half-Heusler TiPtGe (F-43m), +2% uniaxial strain along [001] | HSE06 hybrid DFT | computed band gap: 1.6 eV
MoRu3RhAl3 (Amm2, no. 38) | MACE-MPA-0 (machine-learned potential) | energy of formation: -0.6 eV per atom
Ca2HgZnSe4 (R3m, no. 160) | DFT-LDA | mean electron mass: 0.12 electron masses
Li2In2SeS3 (C2, no. 5) | PET-OMat-S (machine-learned potential) | volume: 24 Å³ per atom
Sr6Ag3AlSn2 (C2, no. 5) | r2SCAN meta-GGA | energy of formation: -0.4 eV per atom
BaZn2GeAs (I4mm, no. 107) | vdW-DF3-opt2 | computed band gap: 0.0 eV
Rb2LiAlF6 (Fm-3m, no. 225) | r2SCAN meta-GGA | lowest optical phonon at the zone centre (negative if imaginary): 116.8 cm⁻¹ | mean electronic relative permittivity: 2.109 | long-wavelength refractive index (mean over directions): 1.452 | birefringence (extraordinary less ordinary index): 0.000
FeB-type HfSi (Pnma, no. 62) | HSE12s | volume: 17 Å³ per atom [lab value: volume 16.97 Å³/atom (diffraction)]
BiSbSSe2 (P3m1, no. 156), in the unit cell of InSbSSe2 | optPBE-vdW (remark: without LO-TO splitting) | top optical phonon: 226 cm⁻¹
Tl2Ga2AlSb5 (R3m, no. 160) | DFT (PBEsol) | density of states within about 0.2 eV of the Fermi level: 0.073 states/eV per atom
TaTi3C2Si2 (Pmm2, no. 25) | DFT (PBEsol) | density of states within about 0.2 eV of the Fermi level: 0.592 states/eV per atom | shear modulus (Hill average): 45.54 GPa | Young's modulus (Hill average): 125.0 GPa | Poisson's ratio (Hill average): 0.373 | longitudinal speed of sound in a polycrystal: 6.008 km/s | transverse speed of sound in a polycrystal: 2.704 km/s
Mg2YCu2 (I4/mmm) | SevenNet-0 (machine-learned potential) | lowest optical phonon at the zone centre (negative if imaginary): 90.63 cm⁻¹